{"formula": "PtNi2Si4", "sg": "R-3m", "case": "at 9 GPa", "xc": "r2SCAN", "change in volume [%]": -4.371}
{"formula": "monoclinic MgZnSSe", "sg": "Cc", "xc": "PBEsol", "static dielectric constant": 8.3}
{"formula": "trigonal NaTlCu2Te2", "sg": "P-3m1", "xc": "r2SCAN", "hole mass (harmonic mean over directions) [m_e]": 0.391}
{"formula": "Ca2LuS3", "sg": "P-3m1", "xc": "HSE06", "formation energy [eV/atom]": -2.21}
{"formula": "monoclinic Ba2ScZrO6", "sg": "C2/m", "case": "in the Ba2YZrO6 lattice", "xc": "MS-B86bl", "density of states within about 0.2 eV of the Fermi level [states/eV per atom]": 0.675}
{"formula": "InGaB4N6", "sg": "Cm", "xc": "r2SCAN", "mean distance from the B site to its 4 nearest neighbours [Å]": 1.744}
{"formula": "hexagonal Ti4In3", "sg": "P6/mmm", "xc": "WC", "density of states within about 0.2 eV of the Fermi level [states/eV per atom]": 0.575}
{"formula": "rhombohedral CuGePS", "sg": "R3m", "xc": "SevenNet-0 (machine-learned potential)", "volume [Å³/atom]": 19.3}
{"formula": "NaCl-type SrTe", "xc": "r2SCANh", "theoretical smallest direct gap [eV]": 3.416, "experiment": "smallest direct gap 3.6 eV (optical spectroscopy)"}
{"formula": "trigonal BaCd2O3", "sg": "P-3m1", "xc": "PET-OMAD-S (machine-learned potential)", "elastic constant C44 [GPa]": 42.25, "Poisson's ratio (Hill average)": 0.350, "longitudinal speed of sound in a polycrystal [km/s]": 4.645, "transverse speed of sound in a polycrystal [km/s]": 2.229, "elastic Debye temperature [K]": 301.9}
{"formula": "tetragonal Nb5Ru", "sg": "P4/mmm", "case": "under uniaxial strain of +1.6% in the [100] direction", "xc": "mBEEF", "density of states within about 0.2 eV of the Fermi level [states/eV per atom]": 0.742, "energy relative to the unstrained cell [meV/atom]": 2.412, "uniaxial stress, positive in tension [GPa]": 2.933}
{"formula": "trigonal BaTa2Se6", "sg": "P-31m", "xc": "SevenNet-l3i5 (machine-learned potential)", "formation energy [eV/atom]": -1.02}
{"formula": "chalcopyrite ZnSnP2", "sg": "I-42d", "case": "+3% uniaxial strain along [110]", "xc": "HSE06", "theoretical band gap [eV]": 1.53, "experiment": "unstrained ZnSnP2 (chalcopyrite, I-42d): band gap 1.45 eV"}
{"formula": "tetragonal SrYRu2Ge2", "sg": "P4mm", "xc": "PBEsol", "phonon-limited resistivity at 300 K [μΩ cm]": 85.7}
{"formula": "cubic RhAg", "sg": "Pm-3m", "xc": "rVV10", "formation energy [eV/atom]": 0.42}
{"formula": "cubic Y3InN", "sg": "Pm-3m", "xc": "rMS-RPBEl", "volume [Å³/atom]": 22.5}